Computed values

compound, space group, system, theory, remark, result, experiment
orthorhombic Ni4TaHfSi4, #65, at 10 GPa, HSE06, -, average DOS within approximately ±0.2 eV of the Fermi level 0.329 states/eV per atom, -
trigonal SnGaSb, #164, uniaxial strain ε = +1.5% along [1-100], OFR2, -, average DOS within approximately ±0.2 eV of the Fermi level 0.026 states/eV per atom; elastic strain energy 1.517 meV per atom; longitudinal stress in uniaxial tension (+) or compression (−) 0.992 GPa, -
gamma′-Ni3Ti, -, -, PBEsol, -, mean atomic volume 11.3 Å3/atom, Ni3Ti (P63/mmc): volume 11.67 Å³/atom (diffraction)
orthorhombic Cd2BeS3, #36, -, r²SCAN, without LO-TO splitting, highest optical phonon frequency at Γ 525 cm^-1, -
orthorhombic lanthanum scandate, -, (001) plane strained biaxially by +0.8%, r²SCAN, -, unit-cell parameter a 5.842 Å; cell parameter along the b axis 8.162 Å; unit cell dimension c 5.641 Å; crystallographic density Dx 5.726 g/cc; mean distance to the closest neighbouring atom 2.161 Å; smallest first-neighbour distance of scandium 2.099 Å, "LaScO3 (Pnma): a = 5.791, b = 8.095, c = 5.68 Å (diffraction, on the paper's own axes); unstrained LaScO3 (perovskite, Pnma): density 5.786 g/cm³ (from unit-cell volume)"
Ta2CuAl, I4/mmm, -, SCAN, -, mean atomic volume 15.3 Å3/atom, -
orthorhombic AlB2N3, #44, uniaxial strain ε = -1.5% along [010], r²SCAN, -, first-shell Al bond distance (max.) 1.854 Å; average Poisson strain 0.298 %, -
tetragonal cuprous selenide, #96, -, PET-OMat-S (machine-learned potential), -, mean atomic volume 16.6 Å3/atom, Cu2Se (F-43m): volume 16.60 Å³/atom (diffraction)